Calculated properties

formula, symmetry, case, theory, remark, result, observed
La2GaSn2Ge, P-6m2, -, DFT (PBEsol), -, electronic density of states near the Fermi level (within about 0.2 eV) 0.517 states/eV per atom; shear modulus (VRH average) 17.07 GPa; E_VRH 46.88 GPa; elastic stiffness coefficient c11 90.87 GPa; elastic stiffness coefficient c12 82.05 GPa; elastic stiffness coefficient c13 35.88 GPa, -
GaAl2P2As, P3m1, at 2 GPa, GW (G₀W₀@HSE06), -, calculated VBM–CBM gap 2.2 eV, -
BClBrI, P21/m, -, HSE06+D3, -, lattice constant a 6.719 Å; cell parameter along the b axis 7.349 Å; unit-cell edge length c 6.756 Å; density 2.869 g/cm^3; mean nearest-neighbour distance 1.867 Å; interaxial angle β in the conventional cell 118.6 °, -
GaAl2P3, Immm, -, r2SCAN meta-GGA, -, cell volume per atom 16 Å^3/atom, -
MgAuZn2Se4, I-42m, "+2.4% biaxial strain in the (001) plane, other dimensions held", r2SCAN+SOC, -, electronic density of states near the Fermi level (within about 0.2 eV) 0.677 states/eV per atom; E_strained − E_unstrained 9.846 meV per atom; mean biaxial stress (tension positive) 2.573 GPa, -
SrCo2Sn2, I4/mmm, -, HSE06 hybrid DFT, -, frequency of the lowest Γ-point optical mode (negative values denote imaginary frequencies) 104.5 1/cm, -
CaPdIn5, P4/mmm, -, DFT (PBEsol), -, frequency of the lowest Γ-point optical mode (negative values denote imaginary frequencies) 63.64 1/cm; e-ph resistivity at room temperature (I ∥ ab) 11.77 μΩ·cm; phonon contribution to the c-axis resistivity at room temperature 16.69 μΩ·cm; λep 0.370; conduction-electron mean free path at room temperature 11.57 nm, -
Ta6CN2, P-31m, -, MS-PBEl, -, formation enthalpy -0.7 eV atom⁻¹, -
aluminum arsenide (AlAs), P4_2/mnm, -, DFT (PBEsol), without LO-TO splitting, maximum zone-center phonon frequency (no LO-TO splitting) 374 1/cm, "AlAs (zinc blende, F-43m): highest zone-centre phonon 363 cm⁻¹ (Raman)"
NbTiWSi6, P2, -, PET-OMAD-S (machine-learned potential), without LO-TO splitting, maximum zone-center phonon frequency (no LO-TO splitting) 400 1/cm, -
vanadium aluminum carbide MAX phase, P6_3/mmc, "-3% [11-20] uniaxial strain, lateral dimensions fixed", DFT (PBEsol), -, electronic density of states near the Fermi level (within about 0.2 eV) 0.531 states/eV per atom; E_strained − E_unstrained 12.82 meV per atom; stress along the uniaxial loading direction (positive for tension) -11.86 GPa, -
InAlGaAs2Sb, Cm, -, r2SCAN+SOC, -, mixing energy relative to InGa2As2Sb and InAl2As2Sb in the Cm structure 8.651 meV per atom, -